We ran GFN1-xTB (tight binding) on InGaN2 [P3m1] (+3% biaxial strain in the (0001) plane) and found that its volume is 15.6 Å^3/atom.
We ran GGA-PBEsol on ZrTiNb2N4 [R3m] (-1% biaxial strain in the (0001) plane) and found that its volume is 10.4 Å^3/atom.
We ran MACE-MPA-0 (machine-learned potential) on ORb [P-62m] and found that its volume is 22.6 Å^3/atom.
When CdHgBeTe3 [P3m1] is calculated with PBE+D3(BJ), the volume is 30.3 Å^3/atom.
We ran SevenNet-l3i5+D3(BJ) (machine-learned potential) on Ta2Se5 [Pbam] (remark: doubtful: it relaxed to a cell whose proportions differ from the given one's by over 8%) and found that its volume is 24.8 Å^3/atom.
We ran GGA-PBE on Cd3Cu2P10 [R3m] (uniaxial [1-100] strain of -0.5%) and found that its volume is 19.9 Å^3/atom.
When Ga2S2Te [I4/mmm] is calculated with PBE+D3(BJ), the volume is 19.6 Å^3/atom.
We ran GGA-PBE on InN4Sc2Y [R3m] ((0001) biaxial strain, ε = +1.5%) and found that its volume is 13.0 Å^3/atom.
When Ge8Ti3W [Amm2] is calculated with r²SCAN, the volume is 16.2 Å^3/atom.
We ran PET-OMAD-S (machine-learned potential) on Ti4InAlC2 [P-6m2] (+1.5% biaxial strain in the (0001) plane) and found that its volume is 14.5 Å^3/atom.
We ran GFN1-xTB (tight binding) on ordered Si0.5Sn0.5 [P-3m1] and found that its volume is 26.4 Å^3/atom.
When InLiO2 [P-6m2] is calculated with GGA-PBE, the volume is 12.7 Å^3/atom.
When ordered W0.5Mo0.5N [Pmm2] ((010) biaxial strain, ε = +0.5%) is calculated with PET-OMAD-S (machine-learned potential), the volume is 10.1 Å^3/atom.
We ran MACE-MPA-0 (machine-learned potential) on BiInGa2O6 [P-3m1] and found that its volume is 12.9 Å^3/atom.
We ran PET-MAD-S 1.6 (machine-learned potential) on GaN3ScY [P3m1] and found that its volume is 11.7 Å^3/atom.
When Nb2O10TaV [Pm] (uniaxial [100] strain of -0.75%) is calculated with PBE+D3(BJ), the volume is 12.3 Å^3/atom.
We ran GGA-PBEsol on Cu2O4Zn [I4_1/amd] and found that its volume is 10.9 Å^3/atom.
When CGe2PbSi2 [P3m1] is calculated with r²SCAN, the volume is 19.2 Å^3/atom.
When La3Pb7 [Cmmm] is calculated with PET-MAD-S 1.6 (machine-learned potential), the volume is 31.0 Å^3/atom.
When K2Se5Sn2 [C2/c] is calculated with SCAN, the volume is 30.4 Å^3/atom.
When GeO6Ti2 [C222] is calculated with GGA-PBE, the volume is 19.2 Å^3/atom.
When cubic Y2O3 [Ia-3] is calculated with SevenNet-0 (machine-learned potential), the volume is 15.3 Å^3/atom. Experiment gives it a volume of 14.89 Å³/atom (diffraction).
We ran GFN1-xTB (tight binding) on Mo3ReS8 [P-6m2] (remark: doubtful: it relaxed to a cell whose proportions differ from the given one's by over 8%) and found that its volume is 17.7 Å^3/atom.
When YTiZr2 [P3m1] (-0.5% biaxial strain in the (0001) plane) is calculated with PET-OMAD-S (machine-learned potential), the volume is 22.5 Å^3/atom.
When fluorite-type CoSi2 [Fm-3m] (uniaxial [111] strain of -0.5%) is calculated with r²SCAN, the volume is 12.5 Å^3/atom. Experiment gives unstrained CoSi2 (Fm-3m) a volume of 12.87 Å³/atom (diffraction).
We ran MS2 on AsMo [I4_1md] and found that its volume is 15.9 Å^3/atom.
We ran PET-MAD-S 1.6 (machine-learned potential) on HfMo3N4 [P-3m1] and found that its volume is 10.5 Å^3/atom.
We ran GGA-PBE on AlFeLa2O6 [R-3] ((0001) biaxial strain, ε = +0.75%) (remark: not the ground state) and found that its volume is 12.0 Å^3/atom.
We ran GGA-PBE on Ba2O9SrTi3 [Cm] ((001) biaxial strain, ε = -0.5%) and found that its volume is 12.9 Å^3/atom.
We ran GGA-PBE on Fe2InLu6 [Immm] and found that its volume is 23.8 Å^3/atom.
We ran GGA-PBE on Mo2Si6W [C222] ((010) biaxial strain, ε = +1.5%) and found that its volume is 13.9 Å^3/atom.
We ran GGA-PBEsol on ordered Ge0.25Si0.75 [P-6m2] ((11-20) biaxial strain, ε = -0.75%) and found that its volume is 20.5 Å^3/atom.